{"formula": "Y2Se3 (001)", "sg": "Fddd", "case": "12.1 Å slab", "xc": "HISS", "calculated band-gap energy [eV]": 2.95}
{"formula": "RuRh4Al5 (110)", "sg": "P4/mmm", "case": "6.3 Å slab", "xc": "HSE", "calculated band-gap energy [eV]": 0.00}
{"formula": "CaYAgS3 (010)", "sg": "P21/m", "case": "7.8 Å slab", "xc": "HLE17", "calculated band-gap energy [eV]": 2.54}
{"formula": "Ti5In (10-10)", "sg": "P-62m", "case": "4.4 Å slab", "xc": "HSE", "calculated band-gap energy [eV]": 0.00}
{"formula": "Mn3Ga2Al2", "case": "(100) slab, roughly 8 angstroms thick, using the ordered phase's crystallographic axes", "xc": "vdW-DF-cx", "calculated band-gap energy [eV]": 0.00}
{"formula": "ordered W0.5Mo0.5Ge (11-20)", "sg": "P-6m2", "case": "9.5 Å slab", "xc": "HSE", "calculated band-gap energy [eV]": 0.00}
{"formula": "MgY2S3 (110)", "sg": "I4/mmm", "case": "10.7 Å slab", "xc": "HSE03", "calculated band-gap energy [eV]": 0.00}
{"formula": "V2Pt3Pd (100)", "sg": "Cmmm", "case": "7.7 Å slab", "xc": "HSE", "calculated band-gap energy [eV]": 0.00}
{"formula": "PtZnIn", "case": "(110) film, about 11 Å thick, with Ga for the outermost In", "xc": "r²SCAN", "calculated band-gap energy [eV]": 0.00}
{"formula": "Sn2Ge2RuP4", "sg": "P1", "xc": "HSE", "calculated band-gap energy [eV]": 1.41}
{"formula": "orthorhombic inverse perovskite Sr3SiO (100)", "case": "10.6 Å slab", "xc": "GGA-PBEsol", "calculated band-gap energy [eV]": 0.15, "experimental value": "Sr3SiO (Pnma): optical gap 0.84 eV (from a Tauc plot for a direct gap, at room temperature, by diffuse reflectance, on a pressed powder)"}
{"formula": "Cd2Hg2STe3", "sg": "Cm", "case": "(010) surface, 6.7 Å film", "xc": "HISS", "calculated band-gap energy [eV]": 2.02}
{"formula": "TiW3 (010)", "sg": "Immm", "case": "6.6 Å slab", "xc": "HSE", "calculated band-gap energy [eV]": 0.00}
{"formula": "GeGaSbSe", "sg": "P3m1", "case": "freestanding sheet, 1L", "xc": "HSE06+D3", "calculated band-gap energy [eV]": 1.29}
{"formula": "Pt2CuAl", "sg": "Pmmm", "xc": "HSE", "calculated band-gap energy [eV]": 0.00}
{"formula": "BiMnSe3 (100)", "sg": "P21/m", "case": "12.0 Å slab", "xc": "HSE", "calculated band-gap energy [eV]": 0.00}
{"formula": "AuCuIn2Te4", "sg": "Fmm2", "xc": "MS-PBEl", "calculated band-gap energy [eV]": 0.00}
{"formula": "La3Au2Ag3", "sg": "P-62m", "xc": "HSE", "calculated band-gap energy [eV]": 0.00}
{"formula": "V2ZnN (10-10)", "sg": "P63/mmc", "case": "7.4 Å slab", "xc": "BEEF-vdW", "calculated band-gap energy [eV]": 0.00}
{"formula": "NiAuAgIn2", "sg": "P3m1", "xc": "HISS", "calculated band-gap energy [eV]": 0.00}
{"formula": "ZnCdSn2O6", "sg": "R32", "xc": "DD-r2SCANH", "calculated band-gap energy [eV]": 3.40}
{"formula": "RbCaCl3 (11-20)", "sg": "R3c", "case": "7.5 Å slab", "xc": "HSE", "calculated band-gap energy [eV]": 6.15}
{"formula": "Na3BrI2 (100)", "sg": "Immm", "case": "11.0 Å slab", "xc": "HSEsol", "calculated band-gap energy [eV]": 4.19}
{"formula": "Cd2ZnTe3 (100)", "sg": "C2", "case": "20.2 Å slab", "xc": "r²SCAN", "calculated band-gap energy [eV]": 1.61}
{"formula": "Nb2Ti3C5 (100)", "sg": "C2/m", "case": "8.9 Å slab", "xc": "r2SCAN+SOC", "calculated band-gap energy [eV]": 0.00}
{"formula": "SrAg2Zn", "sg": "R-3m", "xc": "r2SCAN-L", "calculated band-gap energy [eV]": 0.00}
{"formula": "K2CdO2", "sg": "Pbcn", "case": "(010) surface, 12.3 Å film", "xc": "HSE", "calculated band-gap energy [eV]": 2.19}
{"formula": "Sb2AsSe2", "sg": "C2/m", "case": "freestanding sheet, 1L", "xc": "HSE12s+SOC", "calculated band-gap energy [eV]": 1.07}
{"formula": "Ag3Cu", "case": "(0001) film, about 9 Å thick, with Mg for the outermost Ag", "xc": "HSE", "calculated band-gap energy [eV]": 0.00}
{"formula": "VPd11 (010)", "sg": "Cmmm", "case": "11.6 Å slab", "xc": "r²SCAN", "calculated band-gap energy [eV]": 0.00}
{"formula": "Rb3K2AgSb2", "sg": "R-3m", "xc": "HSE", "calculated band-gap energy [eV]": 1.34}
{"formula": "Ba2PdGe", "sg": "R3m", "xc": "HISS", "calculated band-gap energy [eV]": 0.00}